DFT results

2H ε-GaSe, isolated sheet, 3 ML | GLLB-SC | calculated lowest direct band-gap energy E_dir: 2.093 eV; vs lab value: bulk GaSe (ε, P-6m2): smallest direct gap = 2.03 eV (single crystal, 300 K, from excitonic lineshape fit to absorption edge, E perpendicular to c, optical absorption)
Ge2SSe (Pmc21) | rev-vdW-DF2 | calculated lowest direct band-gap energy E_dir: 1.091 eV; vs lab value: Ge2SSe (alloy, Pnma): smallest direct gap = 1.38 eV (polarised absorption and photoreflectance)